## Pd [Fm-3m], -1% biaxial strain in the (001) plane
GGA-PBE results
DOS near E$_{F}$ (about ±0.2 eV): 2.219 states/eV per atom
average Fermi velocity: 2.831 10⁵ m/s
E$_{strain}$: 1.245 meV atom⁻¹
average in-plane stress (tensile positive): -1.534 GPa

## ordered TiSi$_{0.5}$Ge$_{0.5}$ [Pmmm, orthorhombic], +1.12% shear strain between [001] and [010]
GGA-PBEsol results
DOS near E$_{F}$ (about ±0.2 eV): 0.576 states/eV per atom
E$_{strain}$: -0.185 meV atom⁻¹
shear stress: -0.314 GPa

## LaSn$_{2}$ [Cmmm, orthorhombic]
GGA-PBEsol results
DOS near E$_{F}$ (about ±0.2 eV): 0.514 states/eV per atom

## SrCaRu2O6 [I-42m]
GGA-PBEsol results
DOS near E$_{F}$ (about ±0.2 eV): 0.571 states/eV per atom
spin polarisation in the vicinity of the Fermi level: -22.83 %
largest local magnetic moment (spin contribution): 0.875 μB

## CaCu5-type Co$_{5}$La
r²SCAN results
DOS near E$_{F}$ (about ±0.2 eV): 1.334 states/eV per atom
spin polarisation in the vicinity of the Fermi level: -77.94 %
largest local magnetic moment (spin contribution): 1.755 μB
expt.: ordered moment 1.76 μB (for Co, 293 K, time-of-flight neutron powder diffraction)

## Al4NPSb2 [R3m], at 2 GPa
GGA-PBE results
DOS near E$_{F}$ (about ±0.2 eV): 0.147 states/eV per atom

## HfSe$_{2}$Te$_{2}$Zr [P2/m, monoclinic], +2.4% uniaxial strain along [001], other dimensions held
r²SCAN+D3(BJ) results
DOS near E$_{F}$ (about ±0.2 eV): 0.073 states/eV per atom
E$_{strain}$: 4.845 meV atom⁻¹
axial stress under uniaxial loading (tensile positive): 2.250 GPa

## IrLaSi$_{3}$ [I4mm, tetragonal]
DFT-LDA results
DOS near E$_{F}$ (about ±0.2 eV): 0.312 states/eV per atom

## HfMoN$_{4}$Nb$_{2}$ [Cm, monoclinic], -0.75% uniaxial strain along [001]
GGA-PBE results
DOS near E$_{F}$ (about ±0.2 eV): 0.325 states/eV per atom
E$_{strain}$: 0.858 meV atom⁻¹
axial stress under uniaxial loading (tensile positive): -3.317 GPa

## Si$_{4}$TaTi$_{2}$Zr [Pmm2, orthorhombic], at 6 GPa
GGA-PBEsol results
DOS near E$_{F}$ (about ±0.2 eV): 0.525 states/eV per atom

## NbO$_{6}$Pb$_{2}$Ti [P4/mmm, tetragonal]
GGA-PBE results
DOS near E$_{F}$ (about ±0.2 eV): 0.255 states/eV per atom

## Co$_{3}$Fe [C2/m, monoclinic]
WC results
DOS near E$_{F}$ (about ±0.2 eV): 0.969 states/eV per atom
average Fermi velocity: 2.912 10⁵ m/s
spin polarisation in the vicinity of the Fermi level: -49.03 %
largest local magnetic moment (spin contribution): 2.449 μB